DFT results

r2SCAN run on Mg3HgZnS5 in R3m finished: V/N = 22.6 Å3/atom
mTASK run on Mg6GeO8 in Fm-3m (remark: doubtful: the differences between the cells may be largely numerical noise or rounding) finished: conduction-band effective mass = 0.44 m0
PBEsol run on kesterite Cu2ZnGeS4 in I-4, -3% uniaxial strain along [110] finished: lowest photon energy hν with α ≥ 10 μm⁻¹ = 1.486 eV, reflectance (589 nm) = 27.75 %, refractive index at 589 nm = 2.881, extinction coefficient k at 589 nm = 0.942, refractive index at 193 nm = 2.500, extinction coefficient k at 193 nm = 2.141 [expt.: unstrained Cu2ZnGeS4 (I-4): refractive index 2.65 (at 886 nm, variable-angle spectroscopic ellipsometry)]
r2SCAN run on Y6HgIn5 in Cmmm finished: electronic density of states near the Fermi level (within about 0.4 eV) = 0.548 states/eV per atom
PBEsol run on Ga2Al4P3As3 in Pm, (001) plane strained biaxially by -1% finished: harmonic average of the effective mass of holes over crystal directions = 0.239 m0, strain energy per atom = 2.426 meV per atom, mean in-plane normal stress in the tension-positive convention = -1.779 GPa
GW (G₀W₀@PBE) run on hydrogen bromide phase III finished: computed bandgap = 7.17 eV
LDA run on Ca5Cd4Al in P4/mmm (remark: doubtful) finished: electronic density of states near the Fermi level (within about 0.2 eV) = 0.630 states/eV per atom
r²SCAN+D3(BJ) run on SiH3F2NOS in P-1, at a pressure of 0.5 GPa finished: conduction-band effective mass = 0.83 m0
MS2 run on Ba2BiTaO6 in C2/m finished: computed direct gap Eg,dir = 2.590 eV [expt.: Ba2BiTaO6 (R-3): band gap 3.2 eV (film, 40 nm, optical absorption)]
HSE06 run on Yb4SiSe3 in Cmmm finished: electronic density of states near the Fermi level (within about 0.4 eV) = 0.727 states/eV per atom
PBEsol run on Ta2Co in I4/mcm, uniaxially strained by +1.5% along [110] (remark: doubtful: the average over energy may be far from the value at the Fermi level itself, and can even change the other way) finished: electronic density of states near the Fermi level (within about 0.2 eV) = 0.832 states/eV per atom
PBEsol run on SnSi7C2Ge6 in R3m, (0001) plane strained biaxially by -0.8% finished: V/N = 18.8 Å3/atom